First-principles data

At the r²SCAN level, KLaSe2 (R-3m) (remark: without LO-TO splitting) shows a top zone-centre optical mode of 170 cm-1.
At the r²SCAN level, L12-ordered Pt3Cu shows a volume per atom of 14.4 Å³ per atom.
At the BEEF-vdW level, BaCdAg2Zn (F222) shows a DOS within ~0.2 eV of E_F of 0.479 states/eV per atom.
According to PBEsol, Sr2AuN (R-3m) has an E_form of -0.64 eV per atom.
According to PBEsol, Sc3Ni2Zn (P4/mmm) (+2.4% biaxial strain parallel to (100)) has a DOS within ~0.2 eV of E_F of 0.727 states/eV per atom, an E(ε) − E(0) of 9.187 meV atom⁻¹ and a mean in-plane normal stress in the tension-positive convention of 3.611 GPa.
According to HSE06+BSE, aluminium niobate (I-4m2) (+1% biaxial strain parallel to (001)) has a binding energy of the first direct exciton of 0.536 eV, an optical gap (lowest bright exciton) of 2.701 eV and a refractive index at 589 nm including excitonic effects of 2.304.
According to HSE06, TiAgSn (F-43m) (remark: not the ground state; without LO-TO splitting) has a top zone-centre optical mode of 297 cm-1.
According to v2-sregTM, MoPt2-type WPt2 (under 12 GPa) has a DOS within ~0.2 eV of E_F of 0.536 states/eV per atom and a mean Fermi velocity ⟨v_F⟩ of 5.817 10⁵ m/s.
At the r²SCAN level, PbSi6C2Ge5 (R3m) (remark: without LO-TO splitting) shows a top zone-centre optical mode of 757 cm-1.
At the PBEsol level, Al2SiS (I-42d) (remark: without LO-TO splitting) shows a top zone-centre optical mode of 465 cm-1.
At the PBEsol+DMFT level, Rb2PdS2 (Immm) shows a long-time d-shell moment in the paramagnet (maximum over sites) of 0.000 Bohr magnetons and a max. d-shell μ_inst of 0.789 Bohr magnetons.
According to PBEsol, ThCr2Si2-type GdIr2Si2 (-1% biaxial strain parallel to (001)) has a volume per atom of 16.1 Å³ per atom.
At the PBEsol level, ScPtP (F-43m) shows a Poisson's ratio (Hill) of 0.346, an aggregate compressional wave velocity V_P of 4.947 km/s, a polycrystalline transverse sound velocity of 2.400 km/s and a θ_D from the mean sound velocity of 308.4 K.
According to r²SCAN, BaPb3O4 (I4mm) has a unit-cell parameter a of 5.855 Å, a density ρ of 7.988 g/cm3, a mean distance to the closest neighbouring atom of 2.339 Å, a shortest Ba–neighbor distance in the first coordination shell of 2.553 Å and a maximum distance from Ba to its first-shell neighbors of 2.553 Å.
At the r²SCAN level, Be2PN3 (Cmc21) shows an E_form of -1.22 eV per atom.
According to r²SCAN, Fe2Co3Ni (P4mm) has a DOS within ~0.2 eV of E_F of 0.644 states/eV per atom, a spin polarization near E_F of -57.37 % and a largest single-site spin moment (m_max) of 2.865 Bohr magnetons.
According to r²SCAN, Na4RaP2 (R-3m) has a volume per atom of 26.3 Å³ per atom.
At the PBEsol level, K4HClBr2 (P2/m) (+2.25% biaxial strain in the (001) plane, other dimensions held) (remark: without LO-TO splitting) shows a top zone-centre optical mode of 441 cm-1.
According to HISS, W2PtPd3 (Pmm2) has a calculated energy band gap of 0.00 eV.
According to revTPSS, LaFe2C2 (I4/mmm) (under biaxial strain of +4.5% in the (001) plane, other dimensions fixed) has a DOS within ~0.2 eV of E_F of 0.599 states/eV per atom.
At the PET-OMAD-S (machine-learned potential) level, ZnInGa (P4/nmm) (remark: without LO-TO splitting) shows a top zone-centre optical mode of 161 cm-1.
At the PBEsol level, Hf2VC (P63/mmc) shows a B_0 of 145 GPa.
Experiment gives CoPt (P4/mmm) a formation enthalpy of -25 kJ/mol (thermochemical compilation). According to r2SCAN+rVV10, CoPt (Pmma) (remark: not the ground state) has an E_form of -0.11 eV per atom.
At the r2SCAN+D3(BJ) level, ordered SiS0.5Te1.5 (Cm) shows a density ρ of 3.944 g/cm3, a mean distance to the closest neighbouring atom of 2.335 Å, a unit-cell parameter a of 11.76 Å, a b of 6.164 Å, a length of lattice vector c of 6.462 Å and an interaxial angle β in the conventional cell of 122.1 °.